Computed values

* triclinic LiSn2Cl5 [P1, no. 1]: PBEsol calculated minimum direct band gap 2.612 eV
* triclinic Mg4Cd2TeSe5 [P1, no. 1], uniaxial strain ∥ [001]: -2%: HSE06 calculated minimum direct band gap 2.659 eV
* GaAl2As3 [C2221]: HSE06 calculated minimum direct band gap 2.085 eV
* cubic RbCaIrH6 [F-43m, no. 216]: LDA calculated minimum direct band gap 2.951 eV
* tetragonal Hg2Mg2Se3Te [P-4m2, no. 115]: HSE06 calculated minimum direct band gap 0.998 eV
* trigonal Sr3Ti2ZrO9 [P-3m1, no. 164], (0001) plane strained biaxially by -1.2%: GW (G0W0 from HSE06) calculated minimum direct band gap 4.505 eV
* orthorhombic Sr2Ta2O7 (strontium pyrotantalate) [Cmcm, no. 63], at a pressure of 20 GPa: r2SCAN calculated minimum direct band gap 3.143 eV [lab value: Sr2Ta2O7 (Cmcm) at ambient pressure: band gap = 4.6 eV]
* CsCl2 [I4/mmm]: rev-vdW-DF2 calculated minimum direct band gap 2.143 eV
* wurtzite aluminum nitride, -2.25% (11-20) biaxial strain, out-of-plane dimension fixed: revTPSS calculated minimum direct band gap 4.427 eV [lab value: unstrained AlN (wurtzite, P63mc): band gap = 6.2 eV (298 K)]
* orthorhombic Ge3S2Se [Immm, no. 71]: optB88-vdW calculated minimum direct band gap 0.171 eV
* double perovskite Cs2KInF6: DD-RSH-CAM calculated minimum direct band gap 11.71 eV
* triclinic ZnGa2SeSTe2 [P1, no. 1], (100) plane strained biaxially by -1%: LDA calculated minimum direct band gap 1.265 eV
* orthorhombic Al3PAsSb [C222, no. 21], uniaxial strain ∥ [010]: -1%: HSE06 calculated minimum direct band gap 1.752 eV
* CuGePS [R3m], on the lattice of CuGePSe: HSE06 (remark: doubtful) calculated minimum direct band gap 0.266 eV
* tetragonal InBN2 [P-4m2, no. 115], (110) plane strained biaxially by +1.5%: r2SCAN calculated minimum direct band gap 0.923 eV
* rhombohedral ScBi3Se6 [R3m, no. 160]: evGW0@r2SCAN calculated minimum direct band gap 1.133 eV
* rhombohedral CuSiPS [R3m, no. 160]: B3PW91 calculated minimum direct band gap 2.180 eV
* 2H-ScCuO2 [P63/mmc], -3% uniaxial strain along [1-100], other dimensions held: HLE17 calculated minimum direct band gap 3.002 eV [lab value: unstrained ScCuO2 (3-layer polytype, R-3m): optical gap = 3.88 eV (powder, UV-vis absorption spectra)]
* Mg2ZnO3 [Immm]: M06-HF calculated minimum direct band gap 10.73 eV
* InAlTe3 [P21/m], +1.2% shear strain between [010] and [001]: DD-RSH-CAM calculated minimum direct band gap 1.488 eV
* Ca3WO6 [C2/m], -1.5% uniaxial strain along [100]: N12-SX calculated minimum direct band gap 4.853 eV
* double perovskite MgLa2GeO6, uniaxial strain ∥ [11-20]: +3%: HSE12+SOC calculated minimum direct band gap 6.463 eV, strain energy per atom 7.972 meV/atom, σ_uniaxial (tensile > 0) 7.363 GPa
* tetragonal CsRb2KS2 [P-4m2, no. 115], uniaxial strain ∥ [100]: +1.2%: DSH calculated minimum direct band gap 4.425 eV
* rhombohedral BaCN2 (barium cyanamide) [R-3m, no. 166], (0001) plane strained biaxially by +1%: r2SCAN calculated minimum direct band gap 4.147 eV